Simulation summary

| Formula | Symmetry | System | Method | Remark | Result | measured |
|---|---|---|---|---|---|---|
| bismuth tetroxide | C2/c | uniaxial strain ε = +3% along [001] | r2SCAN+D4 | - | wavenumber of the lowest-lying optical phonon at the Brillouin zone centre (negative if imaginary) 57.19 cm^-1; average electronic part of the relative permittivity 6.214; direction-averaged n(0) 2.493 | - |
| Hf-Cr compound Hf4Cr | I4/m | lattice fixed to that of Hf4W | HSE12s | - | calculated Eg 0.0 eV | - |
| beryllium cadmium zinc oxide (BeCdZn2O4) | R3m | - | DFT (PBEsol) | doubtful: the cell is unstable against strain in DFT | elastic stiffness coefficient c11 113.8 GPa; elastic stiffness coefficient c12 150.2 GPa; elastic stiffness coefficient c13 105.2 GPa; elastic stiffness coefficient c33 318.9 GPa; elastic stiffness coefficient c44 19.48 GPa | - |
| titanium indium nitride (Ti2InN) | R3m | lattice fixed to that of Hf2InN | DFT (PBEsol) | - | density of electronic states g(E) within roughly 0.2 eV on either side of the Fermi level 0.586 states/eV per atom; mean Fermi velocity ⟨vF⟩ 2.785 10⁵ m/s | - |
| MnCoPtNi | Pmmm | - | DFT-LDA | doubtful: it includes the strain energy of another functional's geometry | heat of formation 0.0 eV/atom | - |
| FeSbS | Pmn21 | - | PET-OMat-S (machine-learned potential) | without LO-TO splitting | highest-frequency Γ mode without LO–TO splitting 323 cm^-1 | - |
| Mn3ZnS2Te2 | R3m | on the lattice of Cd3ZnS2Te2 | HSE06 hybrid DFT | - | maximum local spin moment 4.662 Bohr magnetons | - |
| titanium tantalum niobium carbide (TiTa3Nb2C3) | P3m1 | - | DFT (PBEsol) | - | mean atomic volume 14 Å3/atom | - |
| Mg2V2I3Br5 | Cm | - | PBEsol+DMFT | not the ground state | maximum dynamically screened moment of a d shell in the paramagnetic state 3.003 Bohr magnetons; largest instantaneous d-electron local moment 3.090 Bohr magnetons | - |
| La-Ir-Zn compound LaIrZn | P-6m2 | uniaxial strain ε = +1.6% along [1-100] | HSE06 hybrid DFT | - | calculated Eg 0.0 eV | - |
| rubidium sodium copper sulfide (RbNa2CuS2) | I4/mmm | - | DFT (PBEsol) | - | Γ-point frequency of the computational cell's topmost phonon branch 437.9 cm^-1 | - |
| Sn2Se3Te | P3m1 | - | rVV10 | - | elastic stiffness coefficient c33 28.38 GPa; elastic stiffness coefficient c44 7.12 GPa; ν_VRH 0.342 | - |
| gamma-gallium(II) selenide | - | - | rev-vdW-DF2 | - | calculated Eg 0.7 eV | band gap 2.1 eV (Photoluminescence) |
| SnSiP2 | I-42d | lattice fixed to that of ZnSiP2 | DFT-LDA | - | density of electronic states g(E) within roughly 0.2 eV on either side of the Fermi level 0.566 states/eV per atom | - |
| Cs3PO2S2 | Imm2 | - | r2SCAN meta-GGA | - | heat of formation -1.8 eV/atom | - |
| InGaSbAs | P4/nmm | - | OFR2 | doubtful: it includes the strain energy of another functional's geometry | alloy formation enthalpy from the P4/nmm parent compounds InGaSb2 and InGaAs2 -3.275 meV atom⁻¹ | - |